Simulation summary

When the (010) surface of PtNiGeSi (P21/m) (5.3 Å film) is calculated with PBE, the density of states N(E) averaged over approximately EF ± 0.2 eV is 0.517 states/eV per atom.

When Mo2WSe3Te3 (Cm) is calculated with PET-OMat-S+D3(BJ) (machine-learned potential), the arithmetic mean of the Voigt and Reuss shear moduli is 35.99 GPa, the Young's modulus (Voigt–Reuss–Hill average) is 87.55 GPa, the highest phonon frequency at q = 0 for the cell used in the calculation is 311.9 cm-1, the MoSeTe–WSeTe mixing energy (R3m endmembers as reference) is 0.119 meV atom⁻¹ and the isotropic Poisson ratio (VRH) is 0.216.

When the (110) surface of Mg3Zn2O5 (I4/mmm) (8.5 Å film) is calculated with r2SCAN+D3(BJ)-ATM, the electron affinity χ is 2.26 eV.

When NbPO5 (P4/nmm) is calculated with PBE, the me* is 1.71 m₀.

As measured, Sn (I41/amd) has a mean surface energy of 0.685 J/m² (solid-vapour, at the melting point). We ran SevenNet-0 (machine-learned potential) on the β-tin(110) surface (I41/amd) (slab thickness = 6.2 Å) and found that its specific surface energy is 0.37 J m⁻².

We ran LDA on MnFe (Pm-3m) and found that its magnetization M is 1.47 μ_B/atom.

When the ordered K0.5Na0.5H(110) surface (P4/mmm) (slab thickness = 15.4 Å) is calculated with HSE06, the E_vac − E_VBM is 4.30 eV.

As measured, HfSi (Pnma) has a formation enthalpy of -142 kJ/mol (298 K). When FeB-type HfSi (Pnma) is calculated with LDA (remark: doubtful: it includes the strain energy of another functional's geometry), the formation energy per atom is -0.89 eV/atom.

We ran PBE+D3(BJ) on a sheet of beta-GaSe (P63/mmc) (4 layers) and found that its cleavage energy Ecl is 0.31 J m⁻².

When ordered SnPI0.5Br0.5 (Cm) is calculated with PBEsol, the SnPI–SnPBr mixing energy (Cm endmembers as reference) is 4.452 meV atom⁻¹.

Measurements on MoB (I41/amd) find a volume of 10.23 Å³/atom (diffraction). We ran CHGNet 0.3.0 (machine-learned potential) on β-molybdenum monoboride (Cmcm) and found that its atomic volume is 10.5 Å3/atom.

When SrCaTiSnO6 (I-4) is calculated with rigid-ion Morse (force field), the atomic volume is 12.3 Å3/atom.